{"formula": "NbTiO4", "sg": "I-4m2", "xc": "vdW-DF2", "magnetization M [Bohr magnetons per atom]": 0.12}
{"formula": "MnZrO3", "sg": "R-3", "xc": "HSE", "magnetization M [Bohr magnetons per atom]": 0.00}
{"formula": "NiLi2O2", "sg": "R-3m", "xc": "GGA-PBEsol", "magnetization M [Bohr magnetons per atom]": 0.40}
{"formula": "WNiO4", "sg": "P2/c", "xc": "BLYP+U", "remark": "not the ground state", "magnetization M [Bohr magnetons per atom]": 0.33}
{"formula": "VNiF6", "sg": "R-3", "xc": "BEEF-vdW", "remark": "not the ground state", "magnetization M [Bohr magnetons per atom]": 0.38}
{"formula": "ordered VGe0.25Sn0.75", "sg": "P-43m", "xc": "GGA-PBEsol", "remark": "not the ground state", "magnetization M [Bohr magnetons per atom]": 0.53}
{"formula": "AlTiHf2", "sg": "Fm-3m", "xc": "HSE", "magnetization M [Bohr magnetons per atom]": 0.66}
{"formula": "ilmenite-type NiMnO3", "sg": "R-3", "case": "(0001) plane strained biaxially by -2%", "xc": "GGA-PBEsol", "magnetization M [Bohr magnetons per atom]": 0.20, "experiment": "unstrained NiMnO3 (R-3): saturation moment per atom 0.088 μB (298 K, room temperature, not ground state)"}
{"formula": "FeSi-type MnSi", "xc": "LDA", "magnetization M [Bohr magnetons per atom]": 0.52, "experiment": "saturation moment per atom 0.2 μB (cubic B20, single crystal, SQUID magnetometry)"}
{"formula": "NiMn2Cr", "sg": "P4/mmm", "case": "uniaxial strain ∥ [100]: +1.5%", "xc": "optPBE-vdW", "remark": "doubtful", "magnetization M [Bohr magnetons per atom]": 1.09}
{"formula": "CuMoFr2I6", "sg": "Fm-3m", "xc": "EV93", "remark": "not the ground state", "magnetization M [Bohr magnetons per atom]": 0.30}
{"formula": "HgRuSr2O6", "sg": "C2/m", "xc": "PBEsol+SOC", "magnetization M [Bohr magnetons per atom]": 0.20}
{"formula": "CoO", "sg": "Cmc2_1", "xc": "r²SCAN", "remark": "doubtful: it relaxed to a cell whose proportions differ from the given one's by over 8%", "magnetization M [Bohr magnetons per atom]": 0.00}
{"formula": "L21 AlCo2Ta", "case": "(001) plane strained biaxially by -2.25%", "xc": "r²SCAN", "magnetization M [Bohr magnetons per atom]": 0.50, "experiment": "unstrained AlCo2Ta (L2_1, Fm-3m): saturation moment per atom 0.375 μB"}
{"formula": "NiCdC2O6", "sg": "R-3", "xc": "GGA-PBEsol", "magnetization M [Bohr magnetons per atom]": 0.20}
{"formula": "hcp Ni", "case": "[1-100], [11-20] shear strain component = +4.5%", "xc": "GGA-PBEsol", "magnetization M [Bohr magnetons per atom]": 0.65, "experiment": "unstrained Ni (Fm-3m): saturation moment per atom 0.606 μB (at absolute zero)"}
{"formula": "ZnRuBa2O6", "sg": "Fm-3m", "case": "uniaxial strain ∥ [111]: -2%", "xc": "HSE", "remark": "not the ground state", "magnetization M [Bohr magnetons per atom]": 0.20}
{"formula": "GaPt2Mn", "sg": "P4/mmm", "xc": "HSE", "remark": "not the ground state", "magnetization M [Bohr magnetons per atom]": 1.15}
{"formula": "NiPt2Fe", "sg": "P4/mmm", "case": "(001) plane strained biaxially by -0.5%", "xc": "r²SCAN+rVV10", "magnetization M [Bohr magnetons per atom]": 1.28}
{"formula": "AgMg2Eu", "sg": "Cmcm", "xc": "PBEsol+U", "magnetization M [Bohr magnetons per atom]": 1.82}
{"formula": "GaPdV", "sg": "P-62m", "xc": "optB86b-vdW+SOC", "magnetization M [Bohr magnetons per atom]": 0.17}
{"formula": "L12 CoNi3", "case": "(001) plane strained biaxially by +0.8%", "xc": "r²SCAN+rVV10", "remark": "doubtful: the cells may be in different spin or electronic states, so their differences needn't come from the stated change", "magnetization M [Bohr magnetons per atom]": 1.05, "experiment": "unstrained CoNi3 (alloy, Fm-3m): saturation moment per atom 0.9625 μB (magnetic induction)"}
{"formula": "FeEu2H6", "sg": "Fm-3m", "xc": "GGA-PBEsol", "magnetization M [Bohr magnetons per atom]": 1.56}
{"formula": "Zr2CrN", "sg": "R-3m", "xc": "HSE", "magnetization M [Bohr magnetons per atom]": 1.08}